We ran vdW-DF on orthorhombic Nb-W compound Nb3W (#71) and found that its calculated band gap is 0.00 eV. We ran PBEsol on triclinic Cd2Mn2SSe3 (#1) and found that its calculated band gap is 1.09 eV. We ran PBEsol on tetragonal Sc-Mn-Pt compound ScMnPt2 (#123) (-3.6% equibiaxial strain in (001), other strain components zero) and found that its calculated band gap is 0.00 eV. We ran SCAN on B2 GaRu (#221) (+1.5% (001) biaxial strain) and found that its calculated band gap is 0.00 eV. We ran PBEsol+SOC on rhombohedral NaTmSe2 (sodium thulium selenide) (#166) and found that its calculated band gap is 0.00 eV. We ran PBEsol on orthorhombic As3Ga4P (#38) and found that its calculated band gap is 0.70 eV. When As3Ga4P (alloy, F-43m) is measured, the band gap is 1.72 eV (film, photoluminescence). When Ag3RhCo6 (P3m1) (on the lattice of Ir3RhCo6) is calculated with HSEsol, the calculated band gap is 0.00 eV. When trigonal Cu-Pd-Au compound CuPdAu7 (#162) is calculated with WC, the calculated band gap is 0.00 eV.